DFT results

Crystal; Space group; System; Method; Remark; Result; measured
ScInAlGaO6; R3; (0001)-plane biaxial strain: -0.75%; PBEsol; -; mean electron mass 0.35 m_e; -
AgMnCu2F7; C2/m; -; r²SCAN; -; largest spin moment on one atom 4.330 μB; -
Na2MgGeO4; C2/m; -; PBE; -; computed smallest direct gap 2.823 eV; -
SnSiO4; Cmmm; -; r2SCAN+D3(BJ); -; energy of formation -2.3 eV/atom; -
zinc-blende SiGe; -; -; GFN1-xTB (tight binding); -; "Vickers hardness (empirical estimate) 5.918 GPa; longitudinal speed of sound in a polycrystal 5.967 km/s; transverse speed of sound in a polycrystal 3.294 km/s; elastic Debye temperature 383.4 K"; -
t-hafnium dioxide; -; -; PBE; -; volume 11 Å³/atom; HfO2 (P21/c): volume 11.53 Å³/atom (diffraction)
CoNi3Si4; Pm; -; PBE; -; density of states at the Fermi level 0.252 states/eV per atom; -
RbK5I6; C2/m; -; MACE-MPA-0+D3(BJ) (machine-learned potential); -; energy of formation -1.8 eV/atom; -
AuCuSb; Pmm2; (001)-plane biaxial strain: -1.5%; PET-OMAD-S (machine-learned potential); -; "energy relative to the unstrained cell 1.042 meV/atom; mean in-plane stress, positive in tension -0.474 GPa"; -
Si9Ge3N16; P1; -1.5% biaxial (100) strain at constant perpendicular cell length; r²SCAN; without LO-TO splitting; top optical phonon 1068 cm-1; -
Na2BaMgPNO8; P3; [11-20] axis strained uniaxially by +3.6%; WC; doubtful; hole mass (harmonic mean over directions) 3.536 m_e; -
AlGa3Sb3As; Cm; -; MACE-MPA-0 (machine-learned potential); -; energy of formation -0.2 eV/atom; -
Sc4Mn3Ga16; P4/mmm; -; PBE; -; volume 17 Å³/atom; -
PbHfO2S; Pmm2; at 4 GPa; PBEsol; -; volume 17 Å³/atom; -
Mg3Cd3S4Se2; Cm; +1.12% shear strain between [010] and [001]; SevenNet-l3i5+D3(BJ) (machine-learned potential); -; "energy relative to the unstrained cell 0.250 meV/atom; shear stress 0.364 GPa"; -
SnWO5; Pmma; (001)-plane biaxial strain: -1.6%; rev-vdW-DF2; doubtful; energy relative to the unstrained cell 4.813 meV/atom; -